Formula	Symmetry	Case	Functional	Remark	Result	experiment
Ga₄In₂Te₅Se	Cm, #8	-3% biaxial strain in the (010) plane	OFR2	-	calculated lowest direct bandgap 0.906 eV	-
YbIn2O4	C2/m	+3% shear strain between [0001] and [1-100]	DFT-HSE06	4f levels left out	calculated lowest direct bandgap 1.935 eV	-
LiYNiSn	F-43m	-	DFT-r2SCAN	-	calculated lowest direct bandgap 0.968 eV	-
AlN	Fm3̄m, #225	-1% uniaxial strain along [110]	WC	-	calculated lowest direct bandgap 5.864 eV	AlN (F-43m): smallest direct gap = 5.93 eV (film, spectroscopic ellipsometry)
RbK2Cu3Bi2	R-3m	-	DFT-PBEsol	-	calculated lowest direct bandgap 1.081 eV	-
PbCsBr₃	P4/mbm, #127	+1.2% biaxial strain in the (001) plane	DFT-HSE06	-	calculated lowest direct bandgap 2.582 eV; mh* (harmonic average over directions) 0.225 m_e; E_strained − E_unstrained 1.100 meV/atom; average in-plane stress (tensile positive) 0.383 GPa	unstrained PbCsBr3 (Pnma): hole mass = 0.24 m_e (single crystal, angle-resolved photoelectron spectroscopy)
ferroelectric LiTaO3	R3c	+1% uniaxial strain along [1-100]	DFT-r2SCAN	-	calculated lowest direct bandgap 4.282 eV	unstrained LiTaO3 (R3c): smallest direct gap = 4.9 eV (298 K)
V2S5	P21/m	+1% uniaxial strain along [010]	HSE06+D3(BJ)	doubtful	calculated lowest direct bandgap 0.415 eV	-
rhombohedral CoLaO₃	-	-	DFT-HSE06	-	calculated lowest direct bandgap 2.674 eV	band gap = 0.3 eV
ZnNa₂Br₂I₂	P1, #1	on the lattice of Ag2ZnBr2I2	DFT-HSE06	-	calculated lowest direct bandgap 4.412 eV	-
CHF3	P63	at 3 GPa	HSE06+D3	-	calculated lowest direct bandgap 12.12 eV	-
InScSi₂O₇	Imma, #74	-2% biaxial strain in the (001) plane	DFT-r2SCAN	-	calculated lowest direct bandgap 4.132 eV	-
Bi₂Ge₃O₉	P6₃/m, #176	+1.5% biaxial strain in the (0001) plane, other dimensions held	M06-SX	-	calculated lowest direct bandgap 4.936 eV	-
C₃H₅N₉	P1̄, #2	-	HSE06+D3	-	calculated lowest direct bandgap 4.789 eV	-
C₆H₅BrN₂	P1̄, #2	at 4 GPa	HSE06+D3	-	calculated lowest direct bandgap 2.874 eV	-
SnMgLi₂Te₄	I4̄, #82	-	DFT-HSE06	-	calculated lowest direct bandgap 2.214 eV; mh* (harmonic average over directions) 0.457 m_e	-
Pb2LaBiO6	C2/m	-	DFT (LDA)	-	calculated lowest direct bandgap 1.669 eV	-
ordered AlAs₀.₃₇₅Sb₀.₆₂₅	R3m, #160	-	DFT-HSE06	-	calculated lowest direct bandgap 1.167 eV	-
Al₃B₂Sb₅	I4̄m2, #119	-	MVS	-	calculated lowest direct bandgap 0.628 eV	-
C₂H₆S₂	P2₁2₁2₁, #19	+4.5% shear strain between [100] and [010]	HISS	-	calculated lowest direct bandgap 6.078 eV; mh* (harmonic average over directions) 3.335 m_e	-
CaN₆	Fddd, #70	-1.2% biaxial strain in the (100) plane	B3PW91	-	calculated lowest direct bandgap 5.068 eV	-
Al₄AgCu₃O₈	R3̄m, #166	-	DFT-PBEsol	-	calculated lowest direct bandgap 1.763 eV	-
AlAgMgSe₃	Cm, #8	-	r²SCAN0	-	calculated lowest direct bandgap 2.899 eV	-
4H-Ge	P6₃/mmc, #194	+1.5% shear strain between [0001] and [11-20]	PBEsol0	-	calculated lowest direct bandgap 1.042 eV	-
C10H8N2S2	P21/c	at 6 GPa	DSH	-	calculated lowest direct bandgap 4.086 eV	-
Pb₄ZnS₅	R3̄m, #166	-	DFT-HSE06	-	calculated lowest direct bandgap 0.923 eV	-
AlIn₅Sb₃As₃	P3m1, #156	-	mTASK	-	calculated lowest direct bandgap 0.168 eV	-
YTaO4	Cmc21	on the lattice of BiTaO4	DFT-HSE06	-	calculated lowest direct bandgap 5.284 eV	unstrained YTaO4 (C2/c): optical gap = 5.0 eV (single crystal, absorption edge from Tauc plots of polarized transmittance)
Zn2Al2S2Se3	P-3m1	-	DFT (LDA)	-	calculated lowest direct bandgap 0.634 eV	-
HgCl2	Pnma	-	RS-DDH	-	calculated lowest direct bandgap 5.365 eV	band gap = 4.4 eV
C₂₀H₁₃Br₂As	P1̄, #2	-	rVV10	-	calculated lowest direct bandgap 2.901 eV	-
ordered Sn₀.₄Ge₀.₆Se₀.₄Te₀.₆	Imm2, #44	+1.5% uniaxial strain along [001]	DFT-r2SCAN	doubtful: the gap is so narrow that the bands may be crossed or inverted	calculated lowest direct bandgap 0.152 eV	-